According to revPBE, LaZn (Pm-3m) (-1.5% biaxial strain in the (110) plane) has an atomic volume of 26.9 Å³ per atom. Measurements on unstrained LaZn (Pm-3m) find a volume of 26.37 Å³/atom (diffraction).

According to PBE+D3(BJ), zinc-blende BP (+0.8% uniaxial deformation along [001]) has an atomic volume of 11.4 Å³ per atom. In the lab, unstrained BP (F-43m) shows a volume of 11.68 Å³/atom (diffraction).

According to LDA, SrHBr (P4/nmm) has an atomic volume of 19.9 Å³ per atom. Measurements on it find a volume of 21.99 Å³/atom (diffraction).

At the LDA level, zinc-blende GaAs (F-43m) (-1.2% uniaxial strain along [110]) shows an atomic volume of 21.9 Å³ per atom. Measurements on unstrained GaAs (F-43m) find a volume of 22.59 Å³/atom (diffraction).

At the PBEsol level, antifluorite Rb₂S (Fm3̄m) (4 GPa) shows an atomic volume of 32.1 Å³ per atom. Experiment gives Rb2S (Fm-3m) at ambient pressure a volume of 37.31 Å³/atom (diffraction).

According to PBEsol, BaLi (Pm-3m) has an atomic volume of 40.5 Å³ per atom.

According to GFN1-xTB (tight binding), wurtzite CuI has an atomic volume of 29.7 Å³ per atom. In experiments on CuI (P63mc), the volume is 28.51 Å³/atom (diffraction).

At the r2SCAN level, NbW (Pm3̄m) shows an atomic volume of 16.8 Å³ per atom.

At the LAK level, In3GaN4 (R-3m) shows an atomic volume of 12.1 Å³ per atom.

According to Vashishta (force field), zinc-blende InP (F-43m) (-0.75% uniaxial strain along [001]) has an atomic volume of 25.2 Å³ per atom. Experiment gives unstrained InP (F-43m) a volume of 25.03 Å³/atom (diffraction).

At the PBE level, AlSb shows an atomic volume of 30.5 Å³ per atom. In the lab, it shows a volume of 28.86 Å³/atom (diffraction).

According to PBE, Ti₃W₃Al₂ (R32) has an atomic volume of 15.9 Å³ per atom.